We ran r²SCAN on a Na-on-Cd substitution (Na_{Cd}) in cadmium silicon phosphide (CdSiP2) in I-42d (sublattice concentration 1/8) and found that its energy of substitution is 1.07 eV.

When a 2D sheet of SnTiSe4 in C2/m (2-layer-thick film) is calculated with vdW-DF-C09, the density of states within about 0.2 eV of the Fermi energy is 0.256 states/eV per atom.

We ran r²SCAN+D3(BJ)-ATM on B substituting for C (site 5 of 6) in Ta2TiSi3C6 in P3m1 (1 in 18) and found that its energy of substitution is 1.44 eV.

We ran HISS on ordered Mg0.25Zn0.75O(100) in I4/mmm (8.5 Å thick film) and found that its calculated band gap Eg is 3.59 eV. In the lab, Mg0.25Zn0.75O (alloy, P63mc) shows a band gap of 3.83 eV (film, optical absorption).

We ran HSE12 on a 2D sheet of NbInO3 in R-3 (2-layer-thick film) and found that its calculated band gap Eg is 1.52 eV.

When a neutral Al-on-Fe antisite defect (Al_{Fe}) (next to 2 Al and 12 Fe) in AlFe8 in I4/mmm (supercell of 27 atoms) is calculated with r²SCAN, the mean radial displacement of the defect's first coordination shell (positive outward) is 0.007 Å and the greatest distance moved by any host atom is 0.062 Å.

We ran HSE06 on a neutral vacant Ge site (Va_{Ge}) (site 3 of 6) in SnGe6STe6 in Cm (supercell of 42 atoms) and found that its calculated maximum gap around the Fermi energy is 0.568 eV and its calculated energy separation between the highest filled and lowest empty states is 0.000 eV.

We ran r²SCAN on a Sc-on-Sr substitution (Sc_{Sr}) in Cu2SrO3 in Cmmm (sublattice concentration 1/9) and found that its lattice parameter along the a axis is 3.936 Å, its length of lattice vector b is 11.41 Å, its c is 3.443 Å, its mean dopant–neighbour distance over the 8 closest atoms is 2.346 Å and its ΔV_atom/V_atom is -2.312 %.